SrLi2SiTe4 (I-42m), +2.4% (001) biaxial strain by HSE06 -> lattice parameter a 7.633 Å, unit-cell edge length c 8.426 Å, D_calc 4.330 g/cm3, mean NN distance 2.720 Å, shortest bond length from Sr to its first coordination sphere 3.474 Å, longest Sr bond length in the first coordination shell 3.617 Å
Zn3S2Se (P-4m2) by r2SCAN -> lattice parameter a 3.878 Å, unit-cell edge length c 16.42 Å, D_calc 4.562 g/cm3, mean NN distance 2.366 Å
francium silver indium chloride Fr2AgInCl6 (Fm-3m) by r2SCAN -> lattice parameter a 10.58 Å, D_calc 4.944 g/cm3, mean NN distance 2.805 Å, average bond length from Fr to its 12 closest atoms 3.742 Å
In3GaSe4 (R3m) by r2SCAN+D3(BJ) -> lattice parameter a 3.951 Å, unit-cell edge length c 50.16 Å, D_calc 5.362 g/cm3, mean NN distance 2.599 Å, shortest bond length from Ga to its first coordination sphere 2.521 Å, longest Ga bond length in the first coordination shell 2.615 Å
potassium diiodoaurate (C2/m) by PBEsol -> lattice parameter a 9.777 Å, unit cell dimension b 5.647 Å, unit-cell edge length c 8.519 Å, D_calc 3.745 g/cm3, mean NN distance 2.790 Å, mean I NN distance 2.538 Å
hafnium oxide (Pca21) by r2SCAN -> lattice parameter a 5.247 Å, unit cell dimension b 5.030 Å, unit-cell edge length c 5.059 Å, D_calc 10.47 g/cm3, mean NN distance 2.060 Å, shortest bond length from O to its first coordination sphere 2.032 Å [measured: HfO2 (phase not stated): density 10.2 g/cm³]
HgTlAlSeTe3 (P1) by HSE06 -> lattice parameter a 6.107 Å, unit cell dimension b 6.130 Å, unit-cell edge length c 7.496 Å, D_calc 6.420 g/cm3, mean NN distance 2.595 Å
FeC2N2S2 (C2/m), [100] axis strained uniaxially by +1.5% by r2SCAN+rVV10 (remark: not the ground state) -> lattice parameter a 10.70 Å, unit cell dimension b 3.673 Å, D_calc 2.463 g/cm3, mean NN distance 1.425 Å, shortest bond length from S to its first coordination sphere 1.644 Å, longest S bond length in the first coordination shell 1.644 Å [measured: FeC2N2S2 (C2/m): a = 10.63, b = 3.742, c = 6.168 Å (10 K, neutron powder diffraction, on the paper's own axes)]
cadmium mercury telluride CdHgTe2 (I-42d) by r2SCAN -> lattice parameter a 6.564 Å, unit-cell edge length c 13.15 Å, D_calc 6.663 g/cm3, mean NN distance 2.842 Å
intermetallic TiCu2Ga (F-43m) by r2SCAN -> lattice parameter a 5.980 Å, D_calc 7.601 g/cm3, mean NN distance 2.589 Å
Ba3Sb2O8 (R-3m) by HSE06 -> lattice parameter a 6.107 Å, unit-cell edge length c 21.30 Å, D_calc 5.675 g/cm3, mean NN distance 2.039 Å, shortest bond length from Sb to its first coordination sphere 1.861 Å, longest Sb bond length in the first coordination shell 1.874 Å
silver tin antimonide Ag4SnSb (P4/mmm) by r2SCAN -> lattice parameter a 3.783 Å, unit-cell edge length c 8.544 Å, D_calc 9.126 g/cm3, mean NN distance 2.837 Å
Mg2ZnS2Se (Cmc21) by r2SCAN -> lattice parameter a 11.99 Å, unit cell dimension b 6.970 Å, unit-cell edge length c 6.533 Å, D_calc 3.128 g/cm3, mean NN distance 2.400 Å, average bond length from Se to its 4 closest atoms 2.512 Å
delta-Sb2Te, +1% (0001) biaxial strain by r2SCAN+D3(BJ) -> lattice parameter a 4.350 Å, unit-cell edge length c 17.53 Å, D_calc 6.434 g/cm3, mean NN distance 2.992 Å, shortest bond length from Te to its first coordination sphere 3.014 Å, longest Te bond length in the first coordination shell 3.173 Å [measured: unstrained Sb2Te (P-3m1): a = 4.272, c = 17.633 Å]
SiSn (Iba2) by r2SCAN -> lattice parameter a 7.328 Å, unit cell dimension b 7.335 Å, unit-cell edge length c 7.349 Å, D_calc 4.937 g/cm3, mean NN distance 2.486 Å
L12 VPd3, +1.6% (111) biaxial strain by r2SCAN (remark: not the ground state) -> lattice parameter a 3.907 Å, D_calc 10.31 g/cm3, mean NN distance 2.740 Å, shortest bond length from Pd to its first coordination sphere 2.740 Å, longest Pd bond length in the first coordination shell 2.785 Å, strain perpendicular to the (111) plane -0.880 %